Al6MoO12 (space group R-3), +3.38% shear strain between [11-20] and [1-100] / DFT-LDA / theoretical lowest direct bandgap 2.400 eV
Bi$_{2}$InSbTe$_{6}$, two-dimensional (2D) nanosheet, +1% in-plane biaxial strain / GGA-PBEsol / theoretical lowest direct bandgap 0.867 eV
In$_{2}$AlSb$_{3}$ (space group P3m1), uniaxial ε_[11$\bar{2}$0] = +2%, ε$_{⊥}$ = 0 / PBE0 / theoretical lowest direct bandgap 1.564 eV
ordered In$_{0.5}$GaAl$_{0.5}$O$_{3}$ (space group R3), +1% isotropic strain within the (0001) plane / PBE0@PBE / theoretical lowest direct bandgap 4.631 eV
ScInGa$_{2}$O$_{6}$ (space group P3m1), 2 GPa / GW (G₀W₀@PBE) / theoretical lowest direct bandgap 3.457 eV
SrH2GeO4 (space group I-42d) / DFT-LDA / theoretical lowest direct bandgap 4.257 eV
HfSnS4 (space group P-3m1), +0.8% biaxial strain in the (0001) plane / HSE06@PBE / theoretical lowest direct bandgap 2.551 eV
InS (space group C2/m) / GGA-PBEsol / theoretical lowest direct bandgap 1.315 eV [expt.: InS (orthorhombic, Pnnm): smallest direct gap = 2.58 eV (single crystal, 10 K, optical absorption)]
ordered WSe$_{1.75}$S$_{0.25}$ (space group Cm), sheared by +2.25% between the [001] and [010] axes / optB88-vdW / theoretical lowest direct bandgap 1.208 eV
Ga$_{5}$AlN$_{6}$ (space group P3m1) / r2SCAN meta-GGA / theoretical lowest direct bandgap 2.780 eV
InGa$_{2}$P$_{3}$ (space group P3m1) / DFT-LDA / theoretical lowest direct bandgap 0.552 eV
zinc blende ZnS, uniaxial ε_[110] = +1%, ε$_{⊥}$ = 0 / GGA-PBEsol / theoretical lowest direct bandgap 1.820 eV [expt.: unstrained ZnS (zincblende, F-43m): band gap = 3.85 eV (19 K, measured value quoted from literature)]